First-principles data

At the MACE-MPA-0 (machine-learned potential) level, ordered In0.8Ga0.2As (I-4m2) shows a second-order elastic constant C44 of 32.75 GPa, a Voigt-Reuss-Hill Poisson ratio ν_VRH of 0.319, an empirically estimated Vickers hardness of 3.334 GPa, an aggregate compressional wave velocity V_P of 3.974 km s⁻¹, a transverse elastic wave velocity in the polycrystal of 2.049 km s⁻¹ and a Debye characteristic temperature from elastic data of 223.5 K.
At the SevenNet-0 (machine-learned potential) level, calcium ruthenium oxide (CaRu2O6) (P-31m) shows a second-order elastic constant C44 of 28.28 GPa, a Voigt-Reuss-Hill Poisson ratio ν_VRH of 0.370, an aggregate compressional wave velocity V_P of 5.198 km s⁻¹, a transverse elastic wave velocity in the polycrystal of 2.361 km s⁻¹ and a Debye characteristic temperature from elastic data of 336.1 K.
According to MACE-MPA-0 (machine-learned potential), NaLiTiTeO6 (R3) has a second-order elastic constant C44 of 15.02 GPa, a highest Gamma-point phonon wavenumber of the calculated cell of 659.4 1/cm, an energy of mixing ΔE_mix (reference states: Na2TiTeO6 and Li2TiTeO6, both in space group R3) of 1.490 meV per atom, a Voigt-Reuss-Hill Poisson ratio ν_VRH of 0.233, an aggregate compressional wave velocity V_P of 4.778 km s⁻¹ and a transverse elastic wave velocity in the polycrystal of 2.819 km s⁻¹.
At the PET-OMAD-S (machine-learned potential) level, tantalum ruthenium nitride (Ta2RuN3) (P-62m) shows a second-order elastic constant C44 of 132.0 GPa, a Voigt-Reuss-Hill Poisson ratio ν_VRH of 0.322, an aggregate compressional wave velocity V_P of 6.191 km s⁻¹, a transverse elastic wave velocity in the polycrystal of 3.175 km s⁻¹ and a Debye characteristic temperature from elastic data of 478.0 K.
At the PET-OMat-S (machine-learned potential) level, zirconium titanium chromium nitride (Zr2Ti2CrN5) (I4mm) (remark: not the ground state) shows a second-order elastic constant C44 of 96.63 GPa, a Voigt-Reuss-Hill Poisson ratio ν_VRH of 0.264, an aggregate compressional wave velocity V_P of 8.000 km s⁻¹, a transverse elastic wave velocity in the polycrystal of 4.528 km s⁻¹ and a Debye characteristic temperature from elastic data of 680.9 K.
At the PET-MAD-S 1.6 (machine-learned potential) level, TaV5W4 intermetallic (P4/mmm) shows a second-order elastic constant C44 of 61.98 GPa, a Voigt-Reuss-Hill Poisson ratio ν_VRH of 0.340, an aggregate compressional wave velocity V_P of 4.703 km s⁻¹, a transverse elastic wave velocity in the polycrystal of 2.317 km s⁻¹ and a Debye characteristic temperature from elastic data of 315.0 K.
According to PET-OMAD-S (machine-learned potential), magnesium germanide (Mg3Ge2) (P4/mbm) has a second-order elastic constant C44 of 17.03 GPa, a highest Gamma-point phonon wavenumber of the calculated cell of 257.0 1/cm, a Voigt-Reuss-Hill Poisson ratio ν_VRH of 0.313, an aggregate compressional wave velocity V_P of 4.764 km s⁻¹, a transverse elastic wave velocity in the polycrystal of 2.487 km s⁻¹ and a Debye characteristic temperature from elastic data of 306.2 K.
At the SevenNet-l3i5 (machine-learned potential) level, Sr2CuO2ClI (I4mm) shows a second-order elastic constant C44 of 3.66 GPa, a Voigt-Reuss-Hill Poisson ratio ν_VRH of 0.261, an aggregate compressional wave velocity V_P of 2.999 km s⁻¹, a transverse elastic wave velocity in the polycrystal of 1.705 km s⁻¹ and a Debye characteristic temperature from elastic data of 199.7 K.
At the SevenNet-0 (machine-learned potential) level, Ni2CuIn2 intermetallic (P3m1) shows a second-order elastic constant C44 of 28.20 GPa, a Voigt-Reuss-Hill Poisson ratio ν_VRH of 0.387, an aggregate compressional wave velocity V_P of 4.252 km s⁻¹, a transverse elastic wave velocity in the polycrystal of 1.824 km s⁻¹ and a Debye characteristic temperature from elastic data of 243.0 K.
According to DFT (LDA), BaCaAu2 (Fm-3m) has a second-order elastic constant C44 of 22.56 GPa, a Voigt-Reuss-Hill Poisson ratio ν_VRH of 0.334, an aggregate compressional wave velocity V_P of 3.048 km s⁻¹, a transverse elastic wave velocity in the polycrystal of 1.521 km s⁻¹ and a Debye characteristic temperature from elastic data of 172.1 K.
According to MACE-MPA-0 (machine-learned potential), strontium bismuth oxide (SrBiO3) (R-3) has a second-order elastic constant C44 of 36.05 GPa, a Voigt-Reuss-Hill Poisson ratio ν_VRH of 0.329, an aggregate compressional wave velocity V_P of 4.678 km s⁻¹, a transverse elastic wave velocity in the polycrystal of 2.360 km s⁻¹ and a Debye characteristic temperature from elastic data of 311.3 K.
According to DFT-PBEsol, Ca3PdAl3Ge2 (P-62m) has a second-order elastic constant C44 of 67.64 GPa, a Voigt-Reuss-Hill Poisson ratio ν_VRH of 0.217, an aggregate compressional wave velocity V_P of 5.736 km s⁻¹, a transverse elastic wave velocity in the polycrystal of 3.448 km s⁻¹ and a Debye characteristic temperature from elastic data of 418.6 K.
At the PET-MAD-S 1.6 (machine-learned potential) level, Ca3Pd2Au (P4/mmm) shows a second-order elastic constant C44 of 24.34 GPa, a Voigt-Reuss-Hill Poisson ratio ν_VRH of 0.318, an aggregate compressional wave velocity V_P of 3.708 km s⁻¹, a transverse elastic wave velocity in the polycrystal of 1.914 km s⁻¹ and a Debye characteristic temperature from elastic data of 227.1 K.
At the MACE-MPA-0 (machine-learned potential) level, In4GaAs4Sb (I-4m2) shows a second-order elastic constant C44 of 30.01 GPa, a Voigt-Reuss-Hill Poisson ratio ν_VRH of 0.318, an empirically estimated Vickers hardness of 3.126 GPa, an aggregate compressional wave velocity V_P of 3.824 km s⁻¹, a transverse elastic wave velocity in the polycrystal of 1.975 km s⁻¹ and a Debye characteristic temperature from elastic data of 212.5 K.
At the PET-MAD-S 1.6 (machine-learned potential) level, Fr4K2I3Cl3 (P-3m1) shows a second-order elastic constant C44 of 8.33 GPa, a highest Gamma-point phonon wavenumber of the calculated cell of 135.0 1/cm, an energy of mixing ΔE_mix (reference states: Fr2KI3 and Fr2KCl3, both in space group P-3m1) of 11.07 meV per atom, a Voigt-Reuss-Hill Poisson ratio ν_VRH of 0.309, an aggregate compressional wave velocity V_P of 2.171 km s⁻¹ and a transverse elastic wave velocity in the polycrystal of 1.142 km s⁻¹.
At the SevenNet-l3i5 (machine-learned potential) level, MnFeNi6 intermetallic (P4/mmm) shows a second-order elastic constant C44 of 103.8 GPa and a Voigt-Reuss-Hill Poisson ratio ν_VRH of 0.317.
At the PET-OMAD-S (machine-learned potential) level, hafnium molybdenum nitride (HfMoN2) (P-6m2) shows a second-order elastic constant C44 of 150.1 GPa, a Voigt-Reuss-Hill Poisson ratio ν_VRH of 0.253, an aggregate compressional wave velocity V_P of 6.622 km s⁻¹, a transverse elastic wave velocity in the polycrystal of 3.809 km s⁻¹ and a Debye characteristic temperature from elastic data of 572.2 K.
At the MEAM (force field) level, CoNi4 intermetallic (R-3m) shows a second-order elastic constant C44 of 81.18 GPa, a Voigt-Reuss-Hill Poisson ratio ν_VRH of 0.299, an aggregate compressional wave velocity V_P of 6.037 km s⁻¹, a transverse elastic wave velocity in the polycrystal of 3.232 km s⁻¹ and a Debye characteristic temperature from elastic data of 483.9 K.
According to PET-OMAD-S (machine-learned potential), niobium silicide (Nb3Si2) (P4/mbm) has a second-order elastic constant C44 of 103.9 GPa, a Voigt-Reuss-Hill Poisson ratio ν_VRH of 0.271, an aggregate compressional wave velocity V_P of 6.466 km s⁻¹, a transverse elastic wave velocity in the polycrystal of 3.624 km s⁻¹ and a Debye characteristic temperature from elastic data of 480.6 K.
According to Stillinger-Weber (force field), Cd5SSe3Te (R3m) has a second-order elastic constant C44 of 27.30 GPa, a Voigt-Reuss-Hill Poisson ratio ν_VRH of 0.264, an aggregate compressional wave velocity V_P of 3.993 km s⁻¹, a transverse elastic wave velocity in the polycrystal of 2.263 km s⁻¹ and a Debye characteristic temperature from elastic data of 246.0 K.
According to PET-OMat-S (machine-learned potential), Ta2VW3 intermetallic (P4/mmm) has a second-order elastic constant C44 of 52.02 GPa, a Voigt-Reuss-Hill Poisson ratio ν_VRH of 0.381, an aggregate compressional wave velocity V_P of 4.420 km s⁻¹, a transverse elastic wave velocity in the polycrystal of 1.935 km s⁻¹ and a Debye characteristic temperature from elastic data of 256.6 K.
According to SevenNet-l3i5 (machine-learned potential), CaZrNbVO8 (I-4m2) has a second-order elastic constant C44 of 23.04 GPa, a highest Gamma-point phonon wavenumber of the calculated cell of 894.6 1/cm, an energy of mixing ΔE_mix (reference states: CaZrV2O8 and CaZrNb2O8, both in space group I-4m2) of -12.87 meV per atom, a Voigt-Reuss-Hill Poisson ratio ν_VRH of 0.368, an aggregate compressional wave velocity V_P of 6.607 km s⁻¹ and a transverse elastic wave velocity in the polycrystal of 3.017 km s⁻¹.
According to PET-OMAD-S (machine-learned potential), lithium tin bismuth telluride (LiSn3BiTe5) (R3m) has a second-order elastic constant C44 of 25.23 GPa, a Voigt-Reuss-Hill Poisson ratio ν_VRH of 0.282, an aggregate compressional wave velocity V_P of 2.885 km s⁻¹, a transverse elastic wave velocity in the polycrystal of 1.589 km s⁻¹ and a Debye characteristic temperature from elastic data of 169.5 K.
According to DFT-PBEsol, BaSrIn intermetallic (F-43m) has a second-order elastic constant C44 of 7.39 GPa, a Voigt-Reuss-Hill Poisson ratio ν_VRH of 0.291, an aggregate compressional wave velocity V_P of 2.771 km s⁻¹, a transverse elastic wave velocity in the polycrystal of 1.505 km s⁻¹ and a Debye characteristic temperature from elastic data of 140.5 K.
According to DFT-PBEsol, PtNiCu2 (I-4m2) has a second-order elastic constant C44 of 106.3 GPa and a Voigt-Reuss-Hill Poisson ratio ν_VRH of 0.351.
According to PET-MAD-S 1.6 (machine-learned potential), Nb6PtGa intermetallic (I4/mmm) has a second-order elastic constant C44 of 40.57 GPa, a Voigt-Reuss-Hill Poisson ratio ν_VRH of 0.364, an aggregate compressional wave velocity V_P of 4.904 km s⁻¹, a transverse elastic wave velocity in the polycrystal of 2.268 km s⁻¹ and a Debye characteristic temperature from elastic data of 293.7 K.
According to PET-OMat-S (machine-learned potential), silver mercury gallium sulfide (AgHg2GaS4) (I-42m) has a second-order elastic constant C44 of 25.04 GPa, a highest Gamma-point phonon wavenumber of the calculated cell of 308.5 1/cm, a Voigt-Reuss-Hill Poisson ratio ν_VRH of 0.351, an aggregate compressional wave velocity V_P of 3.596 km s⁻¹, a transverse elastic wave velocity in the polycrystal of 1.725 km s⁻¹ and a Debye characteristic temperature from elastic data of 198.8 K.
According to PET-OMat-S (machine-learned potential), Ti4NbCo5 intermetallic (P4/mmm) has a second-order elastic constant C44 of 65.22 GPa, a Voigt-Reuss-Hill Poisson ratio ν_VRH of 0.345, an aggregate compressional wave velocity V_P of 5.696 km s⁻¹, a transverse elastic wave velocity in the polycrystal of 2.769 km s⁻¹ and a Debye characteristic temperature from elastic data of 389.9 K.
Experiment gives AgGaS2 (I-42d) a Poisson's ratio of 0.37 and a Debye temperature of 255 K. According to PET-OMAD-S (machine-learned potential), silver gallium sulfide (AgGaS2) (P3m1) has a second-order elastic constant C44 of 10.90 GPa, a Voigt-Reuss-Hill Poisson ratio ν_VRH of 0.425, an aggregate compressional wave velocity V_P of 4.238 km s⁻¹, a transverse elastic wave velocity in the polycrystal of 1.531 km s⁻¹ and a Debye characteristic temperature from elastic data of 196.1 K.
At the DFT-PBEsol level, ZnInPSe (R3m) shows a second-order elastic constant C44 of 25.05 GPa, a Voigt-Reuss-Hill Poisson ratio ν_VRH of 0.303, an aggregate compressional wave velocity V_P of 4.551 km s⁻¹, a transverse elastic wave velocity in the polycrystal of 2.421 km s⁻¹ and a Debye characteristic temperature from elastic data of 279.0 K.
At the PET-OMat-S (machine-learned potential) level, Hf2Pd3Ag intermetallic (P4mm) shows a second-order elastic constant C44 of 59.17 GPa, a Voigt-Reuss-Hill Poisson ratio ν_VRH of 0.348, an aggregate compressional wave velocity V_P of 4.087 km s⁻¹, a transverse elastic wave velocity in the polycrystal of 1.972 km s⁻¹ and a Debye characteristic temperature from elastic data of 254.1 K.
At the MACE-MPA-0 (machine-learned potential) level, RhCo4 intermetallic (I4/mmm) shows a second-order elastic constant C44 of 145.1 GPa, a Voigt-Reuss-Hill Poisson ratio ν_VRH of 0.289, an aggregate compressional wave velocity V_P of 6.035 km s⁻¹, a transverse elastic wave velocity in the polycrystal of 3.288 km s⁻¹ and a Debye characteristic temperature from elastic data of 480.6 K.